Calculated properties

Within r2SCAN meta-GGA, K2SeS4 (C2/c) (temperature: 300) is found to have a κ_L along c at 300 K (r2SCAN-BTE) of 0.55 W m-1 K-1.
Within r2SCAN meta-GGA, a (0001) slab of TiRe4N3 (P63/mmc) is found to have a work function of 5.82 eV.
CuZn2As2O6 (Pbam) was studied in r²SCAN+U, where its B_0 equals 57 GPa.
In2GeTe (I-42d) was studied in HSE06 hybrid DFT, where its calculated direct band gap equals 0.50 eV.
V4WO9 (P-1) was studied in r²SCAN+U, where its cell volume per atom equals 12.6 Å³/atom.
Within r2SCAN meta-GGA, Th11Fe12C18 (I-43m) is found to have a calculated E_gap of 0.00 eV.
Within r²SCAN+rVV10, HgAuGaTe2I2 (P21) is found to have a total magnetic moment per atom of 0.00 Bohr magnetons per atom.
Within r2SCAN meta-GGA, Ag3Be8Ga2AlO14 (P-3m1) is found to have a density ρ of 5.28 g/cm3, a decomposition energy (negative if stable) of 50 meV/atom and a cohesive energy E_c of 5.51 eV atom⁻¹.
Na2TaWO6 (R-3) was studied in r2SCAN meta-GGA, where its cell volume per atom equals 11.7 Å³/atom.
Within r2SCAN meta-GGA, ThCoBi (F-43m) is found to have a density ρ of 11.56 g/cm3, a decomposition energy (negative if stable) of 61 meV/atom and a cohesive energy E_c of 4.76 eV atom⁻¹.
LiAlO2 (I-42d) (temperature: 300) was studied in r2SCAN meta-GGA, where its phonon thermal conductivity κ_ph in the direction where it is highest, from the Boltzmann equation with r2SCAN at 300 K equals 37.68 W m-1 K-1, its lattice contribution to the thermal conductivity at 300 K (directional average, single isotope per element, r2SCAN + BTE) equals 30.65 W m-1 K-1, its four-phonon contribution to the total scattering rate of heat-carrying phonons at 300 K (BTE, r2SCAN) equals 5.0 %, its phonon mean free path at 50% cumulative lattice thermal conductivity at 300 K (BTE, r2SCAN) equals 39.2 nm, its r2SCAN phonon thermal conductivity in the a direction at 300 K from Boltzmann transport theory equals 26.32 W m-1 K-1 and its lattice thermal conductivity along the b axis at 300 K (BTE, r2SCAN) equals 26.32 W m-1 K-1. In experiments on LiAlO2 (P41212), the thermal conductivity is 13.5 W/(m K) (300 K, experimental value quoted from Ortiz et al.).
Within HSE06 hybrid DFT, chalcopyrite silver aluminum diselenide (carriers: both) is found to have a HSE06 minimum direct CB1–CB2 splitting near the CBM of 0.95 eV, a minimum vertical separation between the two lowest conduction bands near the CBM (HSE06, up to 5 eV) of 0.95 eV, a minimum effective mass of holes over all directions at the HSE06 level of 0.70 mₑ, a m_h* in the heaviest direction (HSE06) of 1.10 mₑ, a hole density-of-states effective mass (HSE06) of 1.00 mₑ and an assured hole DOS mass m_dh calculated with the HSE06 hybrid functional of 0.99 mₑ.
silicon phosphide (P-6c2) was studied in r²SCAN+rVV10, where its cell volume per atom equals 21.3 Å³/atom. In experiments on SiP (Cmc21), the volume is 20.64 Å³/atom (293 K, diffraction).
Within r2SCAN meta-GGA, NaBaMgGaS4 (I-4) is found to have a density ρ of 3.29 g/cm3, a decomposition energy (negative if stable) of 26 meV/atom and a cohesive energy E_c of 4.02 eV atom⁻¹.
Within r²SCAN+rVV10, Sb4Te2Se (R-3m) (temperature: 300) (remark: without scattering by electrons; metallic, and in good metals electrons carry most of the heat; the lattice part leaves out scattering by electrons, so may be too high) is found to have a largest principal value of the lattice thermal conductivity tensor at 300 K from r²SCAN with van der Waals interactions of 2.2 W m-1 K-1, a lattice contribution to the thermal conductivity at 300 K (directional average, single isotope per element, r2SCAN + BTE) of 1.64 W m-1 K-1, a r2SCAN phonon thermal conductivity in the a direction at 300 K from Boltzmann transport theory of 2.24 W m-1 K-1, a lattice thermal conductivity along the b axis at 300 K (BTE, r2SCAN) of 2.24 W m-1 K-1 and a κ_L along c at 300 K (r2SCAN-BTE) of 0.40 W m-1 K-1.
Within r2SCAN meta-GGA, Lu2Hf5N8 (I4/mmm) is found to have a B_0 of 225 GPa.
CaYHf2N4 (Imma) was studied in r²SCAN, from the optical spectrum, where its ħω_p (Drude) equals 4.89 eV.
Ir6Pb2Bi3S2 (R-3m) was studied in r2SCAN meta-GGA, where its cell volume per atom equals 20.8 Å³/atom.
Within r2SCAN meta-GGA, ZnW6O12 (R-3) is found to have a calculated E_gap of 1.45 eV.
Ba2Fe2SiO7 (Cmm2) was studied in r²SCAN+U, where its B_0 equals 87 GPa.
tantalum(V) oxybromide (I4/mmm) was studied in r2SCAN meta-GGA (remark: without LO-TO splitting), where its highest phonon wavenumber at q = 0 (without LO–TO splitting) equals 897 1/cm.
PtSnS (Pca21) was studied in DD-r²SCANH with spin-orbit coupling, where its difference between the lowest direct and fundamental band gaps (E_dir − E_g) in DD-r2SCANH equals 0.19 eV.
Within G0W0@r²SCAN, NbO-type molybdenum mononitride is found to have a hot-electron lifetime at 2 eV (G0W0) of 7.8 fs, an electron IMFP at 2 eV (G0W0) of 3.2 nm, an electron IMFP at 5 eV (G0W0) of 1.2 nm, a G0W0 hole lifetime at 2 eV of 11.0 fs and a G0W0 hole inelastic mean free path at 2 eV of 4.1 nm.
Within r²SCAN+rVV10, LiCdBSe3 (Cc) is found to have a calculated direct band gap of 2.70 eV.